1. CoSnF6 [I4/m, tetragonal], (110)-layered antiferromagnetic order: DFT-PBEsol maximum site-projected spin moment 2.607 μ_B
2. BiCrBr6 [C2, monoclinic]: AM05+U+SOC maximum site-projected spin moment 3.214 μ_B, maximum absolute local orbital moment 0.026 μ_B
3. V3Se4 [P-1, triclinic]: DFT-r2SCAN (remark: doubtful: it relaxed to a cell whose proportions differ from the given one's by over 8%) maximum site-projected spin moment 2.369 μ_B
4. murdochite-type Mg6MnO8, uniaxial [001] strain of +1%: vdW-DF-C09 maximum site-projected spin moment 2.734 μ_B
5. V2SnO6 [P-31m, trigonal], (11-20)-layered antiferromagnetic order: DFT-HSE06 maximum site-projected spin moment 0.000 μ_B
6. barium cobalt tantalate [P-3m1, trigonal]: DFT-HSE06 maximum site-projected spin moment 2.738 μ_B
7. Cs2MnCl5Br [I4mm, tetragonal], ↑↑↓: HSE12s maximum site-projected spin moment 3.559 μ_B, relative total energy (ferromagnetic start = 0) -2.184 meV per Mn atom
8. NiRuF6 [P312, trigonal]: DFT-HSE06 maximum site-projected spin moment 1.803 μ_B
9. LiCrTe2 [P-3m1]: TPSS maximum site-projected spin moment 3.109 μ_B [measured: ordered moment 3.09 μB (for Cr, 1.8 K, neutron powder diffraction)]
10. Ba2LaRuO6 [R-3, rhombohedral]: LAK maximum site-projected spin moment 2.086 μ_B [measured: Ba2LaRuO6 (P-1): ordered moment 1.96 μB (powder, for Ru, neutron diffraction)]
11. AgNiI4 [C2, monoclinic]: DFT-r2SCAN maximum site-projected spin moment 1.385 μ_B
12. Ba2CoZnO2S2 [P3m1], +3.6% biaxial strain in the (0001) plane, other dimensions held: LAK maximum site-projected spin moment 2.568 μ_B
13. Mo2Re2S3Te5 [P3m1, trigonal], external pressure of 1 GPa: HSE03 maximum site-projected spin moment 0.793 μ_B
14. C4H12Br4CuN2 [C2/c]: MS0 maximum site-projected spin moment 0.550 μ_B
15. HfTi2VO8 [C222, orthorhombic], biaxially strained by -0.8% in the (100) plane: DFT-HSE06 maximum site-projected spin moment 0.950 μ_B
16. Cs2Li4ReO6 [P-3m1, trigonal]: TASK maximum site-projected spin moment 0.844 μ_B
17. Al2IrCrO8 [Cmmm, orthorhombic], cell parameters taken from Sc2IrCrO8: DFT-HSE06 maximum site-projected spin moment 2.228 μ_B
18. Mn2CoSi [F-43m, cubic]: DFT-HSE06 (remark: doubtful: the cells may be in different spin or electronic states, so their differences needn't come from the stated change) maximum site-projected spin moment 3.904 μ_B
19. SrMnSn [P4/nmm], at 2 GPa: DFT-HSE06 maximum site-projected spin moment 4.300 μ_B
20. KMnBiCl6 [P312, trigonal]: r²SCAN0 maximum site-projected spin moment 4.595 μ_B
21. BaEuCu2Se2F2 [P4mm, tetragonal], biaxially strained by -1% in the (001) plane: DFT-HSE06 maximum site-projected spin moment 6.715 μ_B
22. MnBO3 [R-3c, rhombohedral], cell parameters taken from YbBO3: DFT-PBEsol maximum site-projected spin moment 3.960 μ_B
23. DyIBr [P2_1/m, monoclinic]: HSE06+D3(BJ) maximum site-projected spin moment 4.015 μ_B
24. C12H20CoN2O12 [C2/m], at 2 GPa: r²SCAN+rVV10 maximum site-projected spin moment 2.667 μ_B